| Crystal | Space group | Method | Result | expt. |
|---|---|---|---|---|
| K₄IrO₄ | #12 | r²SCAN | maximum local magnetic moment 1.17 μB; saturation magnetization 0.00 T; E(lowest non-FM order) − E(FM) -2 meV per magnetic atom | - |
| BaMnF₄ | #36 | r²SCAN | atomic volume 15.8 Å³/atom | volume 16.13 Å³/atom (296 K, diffraction) |
| NaMnWCl₆ | #149 | r²SCAN+U | maximum local magnetic moment 4.51 μB; saturation magnetization 0.00 T; E(lowest non-FM order) − E(FM) -1 meV per magnetic atom | - |
| Nb₆Rh | #65 | PBE | atomic volume 18.1 Å³/atom | - |
| Ba₂CoTaO₆ | #12 | r²SCAN+U | total magnetic moment per atom 0.00 μ_B/atom | - |
| Cs₃Fe₃O₂Cl₈ | #44 | r²SCAN+U | heat of formation -1.61 eV atom⁻¹ | - |
| Gd₂O₃ | #70 | PBE | atomic volume 17.5 Å³/atom | Gd2O3 (Ia-3): volume 15.70 Å³/atom (diffraction) |
| rhombohedral CrCl₃ | - | r²SCAN+U+rVV10 | heat of formation -1.43 eV atom⁻¹ | CrCl3 (hexagonal): formation enthalpy -563.2 kJ/mol (298 K) |
| KNaCdTe₂ | #10 | r²SCAN | atomic volume 34.8 Å³/atom | - |
| K₄Cu₂Sb₃Te₈ | #160 | r²SCAN | total magnetic moment per atom 0.00 μ_B/atom | - |
| LiNiZnGa | F-43m | r²SCAN | atomic volume 12.3 Å³/atom | - |
| Y3PdGe2 | Pnma | r²SCAN | atomic volume 23.4 Å³/atom | - |